Cd2SiGeP2Bi2 (space group C2) by PET-OMat-S (machine-learned potential) → aggregate shear-wave velocity VS 1.734 km s⁻¹, Debye temperature (elastic) 189.7 K
BaCaOS (space group P63mc) by r2SCAN meta-GGA (remark: without LO-TO splitting) → highest-frequency Γ mode without LO–TO splitting 547 cm-1
Zn2Pd4Mg3 (space group P-3m1) by PET-MAD-S 1.6 (machine-learned potential) → shear modulus (VRH average) 30.89 GPa, VRH-averaged elastic modulus E 83.89 GPa, C11 172.8 GPa, C12 80.47 GPa, C13 54.63 GPa, C33 163.6 GPa
Sr2CN2F2 (space group P-3m1), +1% strain applied along the [1-100] axis by HISS → lowest zone-centre optic mode frequency (negative when imaginary) 73.92 cm-1
LaPtSi (space group I41md) by MACE-MPA-0 (machine-learned potential) (remark: without LO-TO splitting) → highest-frequency Γ mode without LO–TO splitting 279 cm-1
SnBr2 (space group C2/m), pressure: 4 GPa by HSE06 hybrid DFT → calculated minimum direct band gap 2.325 eV; vs experiment: SnBr2 (Pnma) at ambient pressure: band gap = 3.4 eV
glaserite-type V2YK3O8, constrained to the K3ScV2O8 lattice by HSE06 hybrid DFT → calculated minimum direct band gap 5.226 eV
ordered Sn0.5Ge0.5N (space group I-42d) by r2SCAN meta-GGA → enthalpy of formation 0.3 eV per atom
Ag2ZnSnSTe3 (space group Cm) by HISS → electron effective mass 0.12 mₑ
In4TaHf (space group P4/mmm), (001) plane strained biaxially by +2% by HISS+SOC → atomic volume 23 Å3/atom
Y3MgN (space group Pm-3m) by MACE-MPA-0 (machine-learned potential) → enthalpy of formation -0.7 eV per atom
RhBa2 (space group P6_3mc) by optB88-vdW → average DOS within approximately ±0.2 eV of the Fermi level 0.686 states/eV per atom
Ga2InNaS4 (space group I4/m) by DFT-LDA → hole effective mass (harmonic mean over directions) 1.343 mₑ, highest phonon frequency at q = 0 for the cell used in the calculation 380.1 cm-1
In2CuSnAu2 (space group P-4m2) by r2SCAN meta-GGA → mass density 10.11 g/cc, mean NN distance 2.765 Å, length of lattice vector a 4.533 Å, unit cell dimension c 6.441 Å, ⟨d⟩ from the Sn site to its 8 NNs 3.016 Å
Ga6PtCa (space group P4/mmm) by DFT (PBEsol) → mass density 7.282 g/cc, mean NN distance 2.609 Å, length of lattice vector a 4.263 Å, ⟨d⟩ from the Pt site to its 8 NNs 2.561 Å
CuSn3O4 (space group Pmm2) by r2SCAN meta-GGA → average DOS within approximately ±0.2 eV of the Fermi level 0.213 states/eV per atom
AlGa3BP5 (space group Imm2) by DFT (PBEsol) → electron effective mass 0.40 mₑ
ordered PbS0.8Se0.2 (space group C2/m) by HSE06 hybrid DFT (remark: doubtful) → hole effective mass (harmonic mean over directions) 0.144 mₑ
Cu4SiGeS6 (space group Cm), on the lattice of Cu4SiGeSe6 by PET-OMat-S (machine-learned potential) → lowest zone-centre optic mode frequency (negative when imaginary) 23.38 cm-1
Ti4W2C5Si (space group P3m1), constrained to the W2Mo4C5Si lattice by DFT (PBEsol) → average DOS within approximately ±0.4 eV of the Fermi level 0.538 states/eV per atom
RhLaAs (space group I4_1md) by DFT (PBEsol) (remark: without LO-TO splitting) → highest-frequency Γ mode without LO–TO splitting 255 cm-1
Ga2PdY3 (space group P4/mmm) by r2SCAN meta-GGA → average DOS within approximately ±0.2 eV of the Fermi level 0.429 states/eV per atom
WAl2O6 (space group P-31m) by DFT-LDA → electron effective mass 1.50 mₑ
Zn2AuTa3 (space group P4/mmm) by rVV10 → enthalpy of formation 0.0 eV per atom
ZnV2O4 (space group Fd-3m) by r2SCAN+rVV10 (remark: not the ground state) → atomic volume 10 Å3/atom; vs experiment: volume = 10.62 Å³/atom (diffraction)
Hg3S2Se (space group R3m) by DFT (PBEsol) (remark: without LO-TO splitting) → highest-frequency Γ mode without LO–TO splitting 269 cm-1
Ti5Pd (space group P4/mmm) by DFT-LDA (remark: doubtful: it includes the strain energy of another functional's geometry) → enthalpy of formation -0.2 eV per atom
SnMg (space group Pm-3m) by HSE06 hybrid DFT → calculated electronic band gap 0.0 eV
fct PtFe by r2SCAN-L → atomic volume 14 Å3/atom; vs experiment: volume = 13.80 Å³/atom (diffraction)
PtNiSi (space group P3m1), +2.4% uniaxial strain along [1-100] by MACE-MPA-0 (machine-learned potential) → ΔE vs. the undeformed cell 3.134 meV atom⁻¹, longitudinal stress in uniaxial tension (+) or compression (−) 2.970 GPa
SnGaPd (space group F-43m), constrained to the PdAlSn lattice by HSE03 → lowest zone-centre optic mode frequency (negative when imaginary) 136.9 cm-1
LiYPtSi (space group F-43m) by r2SCAN meta-GGA → electron effective mass 0.47 mₑ